GGA-PBE run on tetragonal Cu1 Gd1 O1 Se1 (space group P4/nmm) finished: magnetization M = 0.00 Bohr magnetons per atom
r²SCAN run on tetragonal Bi1 In1 (space group P4/nmm), spin-restricted finished: cell volume per atom = 31.6 Å3/atom [expt.: Bi1 In1 (P4/nmm): volume = 29.88 Å³/atom (diffraction)]